Calculated properties

Formula & Symmetry & System & Method & Remark & Result & experiment \\
\hline
HgSn intermetallic & Pm-3m, No. 221 & - & HSE06 hybrid DFT & - & calculated bandgap 0.0 eV & HgSn (phase not stated): band gap 0 eV (a metal, no gap) \\
TaRu5 intermetallic & Amm2, No. 38 & - & r2SCAN+D3(BJ)-ATM+SOC & - & DOS within ~0.4 eV of EF 0.950 states/eV per atom & - \\
alpha-HfNBr & - & - & MN12-SX & - & calculated Eg^dir 3.413 eV & - \\
RuAl5 intermetallic & P4/mmm, No. 123 & - & r2SCAN meta-GGA & - & calculated density 4.287 g/cc; mean nearest-neighbor separation 2.671 Å; unit-cell edge length a 2.999 Å; unit cell dimension c 10.17 Å; average distance from the Ru site to its 12 nearest neighbors 2.689 Å & - \\
Ba2AuBi intermetallic & Fm-3m, No. 225 & - & DFT (PBEsol) & without LO-TO splitting & highest Γ-point phonon frequency 86 cm-1 & - \\
Ta3Hg & Pm-3n & - & r2SCAN meta-GGA & - & cell volume per atom 18 Å³/atom & - \\
zinc tantalum vanadium oxide (ZnTaVO6) & P1, No. 1 & under biaxial strain of +1% in the (001) plane & HSE06 hybrid DFT & - & calculated bandgap 4.1 eV & - \\
titanium indium nitride (Ti3InN) & Cmmm, No. 65 & - & DFT (PBEsol) & - & ρ(300 K) 72 μΩ-cm & - \\
potassium palladium oxide (K2PdO2) & Immm, No. 71 & - & LAK & - & calculated Eg^dir 2.145 eV & - \\
clinopyroxene MgGeO3 & C2/c & - & rMS-RPBEl & doubtful: it includes the strain energy of another functional's geometry & enthalpy of formation -2.0 eV atom⁻¹ & MgGeO3 (phase not stated): formation enthalpy -1208.3 kJ/mol (298 K) \\
SrRhGa intermetallic & P4/nmm, No. 129 & +1.5% biaxial strain in (001), no Poisson relaxation & r2SCAN meta-GGA & - & calculated bandgap 0.0 eV & - \\
SrBa2As2O8 & R-3m, No. 166 & - & r2SCAN meta-GGA & - & cell volume per atom 15 Å³/atom & - \\
CaSb2S3O & Cm, No. 8 & - & r2SCAN meta-GGA & without LO-TO splitting & highest Γ-point phonon frequency 573 cm-1 & - \\
SrPd2SiAs & I4mm & - & HSE12 & - & calculated bandgap 0.0 eV & - \\
tin lead oxide (SnPb2O4) & P1, No. 1 & - & r2SCAN+rVV10 & - & calculated density 8.052 g/cc; mean nearest-neighbor separation 2.103 Å; unit-cell edge length a 5.062 Å; lattice parameter b 5.844 Å; unit cell dimension c 8.379 Å; average nearest-neighbor distance around Sn (CN = 3) 2.062 Å & - \\
TiPdNiSn intermetallic & F-43m, No. 216 & - & HSE06 hybrid DFT & without LO-TO splitting & highest Γ-point phonon frequency 204 cm-1 & - \\
GaBP2 & P3m1 & +3% biaxial strain in the (0001) plane, other dimensions held & DFT (PBEsol) & without LO-TO splitting & highest Γ-point phonon frequency 713 cm-1 & - \\
VPd intermetallic & Pmma, No. 51 & - & WC & - & DOS within ~0.2 eV of EF 1.224 states/eV per atom; Fermi-surface average of vF 2.821 10⁵ m/s & - \\
copper arsenide (Cu4As) & I4/m, No. 87 & uniaxial strain ε = -2.4% along [110] & r2SCAN meta-GGA & - & cell volume per atom 12 Å³/atom & - \\
cesium potassium indium oxide (CsKIn2O2) & Cm, No. 8 & - & HSE06 hybrid DFT & - & cell volume per atom 26 Å³/atom & - \\
Pt5Zn3 intermetallic & R-3m, No. 166 & - & r2SCAN meta-GGA & - & basal-plane ρe-ph at 300 K 8.529 μΩ-cm; c-axis resistivity due to electron-phonon scattering at 300 K 30.89 μΩ-cm; total EPC strength λ 0.287; electron MFP at 300 K 10.86 nm & - \\
Nb3Ta2CN4 & P-6m2, No. 187 & - & r2SCAN meta-GGA & - & ρ(300 K) 26 μΩ-cm & - \\
ZrSrP2O8 & C2/m, No. 12 & - & rMS-RPBEl & - & calculated Eg^dir 4.460 eV & - \\
strontium copper oxide (SrCu3O4) & Cmmm, No. 65 & uniaxial strain ε = -0.5% along [010] & r2SCAN meta-GGA & - & largest atomic spin magnetic moment 0.573 Bohr magnetons; strain energy per atom 0.296 meV atom⁻¹; tension-positive uniaxial stress -1.433 GPa & - \\
K2NiF4-type ZrBa2O4 & - & at 9 gigapascals & HSE06 hybrid DFT & - & calculated bandgap 4.6 eV & - \\
Ag3Cl2At & Imm2, No. 44 & - & r2SCAN+SOC & - & cell volume per atom 30 Å³/atom & - \\
indium gold oxide (InAuO2) & P63/mmc, No. 194 & - & DFT (PBEsol) & - & DOS within ~0.2 eV of EF 0.171 states/eV per atom & - \\
strontium hafnium oxide (SrHfO3) & Cmcm, No. 63 & - & MACE-MPA-0 (machine-learned potential) & - & cell volume per atom 14 Å³/atom & - \\
La3YSb4 & Cmmm & - & r2SCAN meta-GGA & - & calculated bandgap 0.0 eV & - \\
MgCO3 & P321, No. 150 & uniaxial strain ε = -2% along [0001] & r2SCAN meta-GGA & - & lowest Γ-point phonon frequency excluding acoustic modes (imaginary reported as negative) 131.8 cm-1; Tr(κL)/3 at 300 K 11.07 W m⁻¹ K⁻¹; lattice thermal conductivity κ⊥ (normal to c) at 300 K 11.68 W m⁻¹ K⁻¹; c-axis κ_lat at 300 K 9.857 W m⁻¹ K⁻¹; Tr(κL)/3 at 300 K with zero isotopic mass variance 11.21 W m⁻¹ K⁻¹ & MgCO3 (R-3c): thermal conductivity 7.95 W/(m K) (polycrystal, 99% dense, 308 K, measured on a machined disk); unstrained MgCO3 (R-3c): thermal conductivity 7.32 W/(m K) (polycrystal, 99% dense, 308 K, steady state) \\
CdPb2Se2Te & P3m1, No. 156 & - & MACE-MPA-0 (machine-learned potential) & - & polycrystalline shear modulus in the Voigt-Reuss-Hill approximation 16.34 GPa; VRH Young's modulus 43.42 GPa; elastic constant C11 63.32 GPa; elastic constant C12 34.46 GPa; elastic constant C13 31.25 GPa; elastic constant C33 60.39 GPa & - \\
MoLuO4Cl & P-1, No. 2 & under biaxial strain of +2% in the (001) plane & DFT (PBEsol) & without LO-TO splitting & highest Γ-point phonon frequency 939 cm-1 & - \\